orthorhombic ruthenium manganese oxide (RuMnO<sub>4</sub>) (Pmmm) by SevenNet-l3i5 (machine-learned potential) (remark: without LO-TO splitting) -> highest phonon wavenumber at q = 0 (without LO–TO splitting) 633 cm^-1
CaF2-type CoSi<sub>2</sub>, +3% uniaxial strain along [110], other dimensions held by GFN1-xTB (tight binding) (remark: without LO-TO splitting) -> highest phonon wavenumber at q = 0 (without LO–TO splitting) 317 cm^-1
zinc-blende ZnS (F-43m), +3% biaxial strain in the (001) plane, other dimensions held by BLYP (remark: without LO-TO splitting) -> highest phonon wavenumber at q = 0 (without LO–TO splitting) 217 cm^-1; vs experiment: unstrained ZnS (F-43m): highest zone-centre phonon 277 cm⁻¹ (Raman scattering at room temperature)
trigonal rubidium gold selenide (RbAu<sub>3</sub>Se<sub>2</sub>) (P-3m1) by PET-OMAD-S (machine-learned potential) (remark: without LO-TO splitting) -> highest phonon wavenumber at q = 0 (without LO–TO splitting) 248 cm^-1